Calculated properties

MnCo (space group R$\bar{3}$m), strained +3.6% in shear between [11$\bar{2}$0] and [0001] / GGA-PBE (remark: doubtful: the cells may be in different spin or electronic states, so their differences needn't come from the stated change) / magnetic moment per atom: 0.1 Bohr magnetons per atom
MnBi2Te4 (space group R-3m), -3% uniaxial strain along [11-20] / PBE+D3(BJ) / magnetic moment per atom: 0.7 Bohr magnetons per atom
TaCrSr$_3$O$_7$ (space group I4mm) / r2SCAN meta-GGA / magnetic moment per atom: 0.0 Bohr magnetons per atom
PtCo$_4$Fe$_3$ (space group I4/mmm) / RPBE / magnetic moment per atom: 1.9 Bohr magnetons per atom
VWS3Te (space group P3m1) / PBE+D3(BJ) / magnetic moment per atom: 0.1 Bohr magnetons per atom
In$_4$Co$_9$Gd (space group I4/mcm) / PBE+U / magnetic moment per atom: 0.3 Bohr magnetons per atom
Mn$_4$Ni$_3$SrO$_{12}$ (space group Im$\bar{3}$) / PBE+U / magnetic moment per atom: 0.9 Bohr magnetons per atom
PdCo (space group P3m1) / GGA-PBE / magnetic moment per atom: 1.1 Bohr magnetons per atom; vs lab value: PdCo (alloy, Fm-3m): saturation moment per atom 1.165 μB (magnetic induction)
PtMn$_3$CaO$_6$ (space group R$\bar{3}$c) / PBE+U / magnetic moment per atom: 0.0 Bohr magnetons per atom
GaMnPt$_2$ (space group Fm$\bar{3}$m) / GGA-PBE / magnetic moment per atom: 1.0 Bohr magnetons per atom
ReScSr$_2$O$_6$ (space group Fm$\bar{3}$m), +2.25% (001) biaxial strain / GGA-PBEsol (remark: doubtful) / magnetic moment per atom: 0.1 Bohr magnetons per atom
Mn$_2$Sr$_2$O$_5$ (space group P4/mmm), P4/mmm symmetry prior to optimization / GGA-PBEsol (remark: not the ground state) / magnetic moment per atom: 0.8 Bohr magnetons per atom
Mn$_2$Te$_3$ (space group R$\bar{3}$c) / r2SCAN meta-GGA / magnetic moment per atom: 0.0 Bohr magnetons per atom
MnTe (space group Cmcm) / GGA-PBEsol / magnetic moment per atom: 0.0 Bohr magnetons per atom
NiMnP (space group P$\bar{6}$2m), +1.6% (11$\bar{2}$0) biaxial strain / GGA-PBEsol / magnetic moment per atom: 0.8 Bohr magnetons per atom
FeLiO$_2$ (space group P6$_3$mc) / GGA-PBE (remark: not the ground state) / magnetic moment per atom: 1.2 Bohr magnetons per atom
PdFe$_7$ (space group Im$\bar{3}$m) / WC / magnetic moment per atom: 2.1 Bohr magnetons per atom
cubic double perovskite OsCaBa$_2$O$_6$ / GGA-PBEsol / magnetic moment per atom: 0.2 Bohr magnetons per atom
beta-MnO$_2$, strained +6.75% in shear between [100] and [001] / SCAN / magnetic moment per atom: 0.0 Bohr magnetons per atom
Ca2FeRh4C4 (space group Fmmm) / GGA-PBE / magnetic moment per atom: 0.0 Bohr magnetons per atom
Ba2RuNbO6 (space group P4/mmm), +3% uniaxial strain along [110], other dimensions held / r2SCAN meta-GGA / magnetic moment per atom: 0.1 Bohr magnetons per atom
CoMoSi (space group F$\bar{4}$3m) / GGA-PBE / magnetic moment per atom: 0.0 Bohr magnetons per atom
SnVS$_4$ (space group P2/m) / r2SCAN meta-GGA (remark: not the ground state) / magnetic moment per atom: 0.0 Bohr magnetons per atom
NiPtFe$_2$ (space group P2/m), +0.75% (001) biaxial strain / GGA-PBE / magnetic moment per atom: 1.6 Bohr magnetons per atom